crystal  space group  case  theory  remark  result  measured
trigonal B<sub>8</sub>C<sub>8</sub>Li<sub>7</sub>  #164  -  DFT (r2SCAN)  -  net magnetic moment 0.00 μB/atom  -
Sr8Ga2O  C2/m  -  r2SCAN+rVV10  -  formation energy -0.65 eV/atom  -
orthorhombic Mg<sub>7</sub>N<sub>6</sub>Si  #72  -  DFT (r2SCAN)  -  lattice thermal conductivity along a at 300 K by the Boltzmann equation in r2SCAN 8.81 W/(m K); lattice thermal conductivity along b at 300 K by the Boltzmann equation in r2SCAN 8.91 W/(m K); lattice thermal conductivity along c at 300 K by the Boltzmann equation in r2SCAN 7.33 W/(m K); free path beyond which half of the heat is carried at 300 K by the Boltzmann equation in r2SCAN 52.2 nm; mean lattice thermal conductivity with one isotope of each element at 300 K by the Boltzmann equation in r2SCAN 8.45 W/(m K); share of the heat-carrying phonons' scattering that is by four-phonon collisions at 300 K by the Boltzmann equation in r2SCAN 8.7 %  -
trigonal Li<sub>2</sub>MgS<sub>2</sub>  #164  -  hybrid DFT (HSE06)  -  volume 16.0 Å³/atom  -
trigonal ordered PtSe<sub>1.5</sub>S<sub>0.5</sub>  #164  (01-14) slab  r2SCAN+rVV10  -  work function 5.54 eV  -
monoclinic Mn<sub>3</sub>O<sub>8</sub>Ta<sub>2</sub>  #15  temperature: 300  Boltzmann equation in r2SCAN+U  without scattering by spins  mean lattice thermal conductivity in r2SCAN+U at 300 K 3.11 W/(m K); lattice thermal conductivity in its worst direction at 300 K by the Boltzmann equation in r2SCAN+U 2.54 W/(m K); ratio of the best direction's lattice thermal conductivity to the worst's at 300 K by the Boltzmann equation in r2SCAN+U 1.60  -
rhombohedral BiFe<sub>2</sub>LaO<sub>6</sub>  #146  -  r2SCAN+U  -  largest atomic moment 3.93 μB; magnetisation 0.00 T; lead of parallel spins over the best other order -234.1 meV per magnetic atom  -
tetragonal ordered Ga<sub>0.8</sub>Al<sub>0.2</sub>As  #82  -  DFT (r2SCAN)  -  formation energy -0.49 eV/atom  -
tetragonal F<sub>4</sub>Mn  #109  -  r2SCAN+U  -  shear modulus 22 GPa; Young's modulus 58 GPa  -
Sc6Si10O29  P-1  -  r2SCAN, of the electrons alone, at long wavelengths  -  birefringence 0.070; refractive index 1.768  -
rhombohedral In<sub>2</sub>S<sub>5</sub>Sr<sub>4</sub>  #166  carriers: holes, per-atom: 0.05  DFT (r2SCAN)  -  superconducting temperature with 0.05 holes per atom in r2SCAN 0.3 K; superconducting temperature by anisotropic theory with 0.05 holes per atom in r2SCAN 0.3 K; electron-phonon coupling λ with 0.05 holes per atom in r2SCAN 0.37; logarithmic mean energy of the phonons that couple with 0.05 holes per atom in r2SCAN 12.8 meV  -
hexagonal AsInPt<sub>3</sub>  #187  -  r2SCAN+rVV10  -  density 14.48 g/cm³; energy above competing phases 280 meV/atom; cohesive energy 5.04 eV/atom; states at Fermi level 0.50 per eV per atom  -
HfGeBr4Cl2  Cm  -  r2SCAN with the gap of HSE06, with independent particles  -  film's extinction coefficient k at 193 nm 1.23; film's refractive index n at 193 nm 1.83  -
alpha-Cs2CdI4  P21/m  -  r2SCAN+rVV10  -  shear modulus 4 GPa; Young's modulus 11 GPa  -
monoclinic O<sub>12</sub>Pb<sub>4</sub>TiZr<sub>3</sub>  #4  (120) slab  DFT (r2SCAN)  -  surface energy 0.93 J/m2  -
orthorhombic MgNb<sub>2</sub>O<sub>4</sub>  #58  -  DFT (r2SCAN)  -  static dielectric constant 11.8  -
SnS  Cmc21  temperature: 300  Boltzmann equation in PET-MAD, on a structure that the potential relaxed and DFT didn't  -  share of the lattice thermal conductivity that is tunnelling between modes at 300 K by the Boltzmann equation in a learned potential 2.40 %; share of the heat-carrying phonons' scattering that is by four-phonon collisions at 300 K by the Boltzmann equation in a learned potential 9.0 %; free path beyond which half of the heat is carried at 300 K by the Boltzmann equation in a learned potential 15.0 nm; lattice thermal conductivity along a at 300 K by the Boltzmann equation in a learned potential 5.17 W/(m K); lattice thermal conductivity along b at 300 K by the Boltzmann equation in a learned potential 1.06 W/(m K); lattice thermal conductivity along c at 300 K by the Boltzmann equation in a learned potential 2.62 W/(m K)  SnS (Pnma): thermal conductivity = 2.42 W/(m K) (single crystal, 300 K, light flash and DSC), thermal conductivity = 1.918 W/(m K) (polycrystal, 99% dense, 323 K, total conductivity from thermal diffusivity)
orthorhombic ClF<sub>3</sub>  #62  -  r2SCAN+rVV10  -  formation energy -0.73 eV/atom  -
cubic F<sub>6</sub>GeZn  #225  -  HSE06 with spin-orbit coupling where it matters, over all directions  -  mean electron effective mass 0.45 m_e  -
trigonal Au<sub>3</sub>BrCs<sub>2</sub>  #164  -  rev-vdW-DF2  -  volume 35.7 Å³/atom  -
triclinic B<sub>11</sub>Be<sub>5</sub>FLa<sub>4</sub>O<sub>27</sub>  #1  -  r2SCAN+rVV10  -  net magnetic moment 0.00 μB/atom  -
trigonal AlCNSi  #156  -  DFT (r2SCAN)  -  bulk modulus 217 GPa  -
orange HgI<sub>2</sub>  #137  -  r2SCAN+rVV10  -  volume 40.2 Å³/atom  volume = 39.67 Å³/atom (200 K, diffraction)
MgPdSn  Pnma  -  DFT (r2SCAN)  -  volume 19.6 Å³/atom  -
monoclinic BiGeLa<sub>4</sub>Pb<sub>2</sub>Sr  #12  (11-3) slab  DFT (r2SCAN)  -  surface energy 0.85 J/m2  -
cubic BiLa<sub>4</sub>Se<sub>3</sub>  #221  -  r2SCAN+rVV10  -  shear modulus 35 GPa; Young's modulus 90 GPa  -
trigonal BaI<sub>12</sub>Rb<sub>12</sub>Sn<sub>5</sub>  #156  -  DFT (r2SCAN)  -  formation energy -1.42 eV/atom  -
orthorhombic O<sub>5</sub>Se<sub>2</sub>Zn  #60  -  r2SCAN+rVV10  -  shear modulus 33 GPa; Young's modulus 86 GPa  -
trigonal Ag<sub>2</sub>Cd<sub>3</sub>I<sub>18</sub>Mg<sub>5</sub>  #150  (02-21) slab  r2SCAN+rVV10  perhaps lowered by a distortion  surface energy 0.23 J/m2  -
La2NiOs3  R-3m  (0001) surface, no spin  DFT (r2SCAN)  -  surface energy 1.21 J/m2  -
monoclinic BiMgO<sub>5</sub>V  #14  temperature: 300  hybrid DFT (HSE06)  -  lattice thermal conductivity in its best direction at 300 K by the Boltzmann equation in HSE06 2.82 W/(m K); mean lattice thermal conductivity with one isotope of each element at 300 K by the Boltzmann equation in HSE06 2.40 W/(m K); share of the heat-carrying phonons' scattering that is by four-phonon collisions at 300 K by the Boltzmann equation in HSE06 9.3 %; free path beyond which half of the heat is carried at 300 K by the Boltzmann equation in HSE06 40.6 nm; lattice thermal conductivity along a at 300 K by the Boltzmann equation in HSE06 2.28 W/(m K); lattice thermal conductivity along b at 300 K by the Boltzmann equation in HSE06 2.09 W/(m K)  -
Sr2Fe3O3Se2  Pbam  -  DFT (r2SCAN)  -  net magnetic moment 0.00 μB/atom  -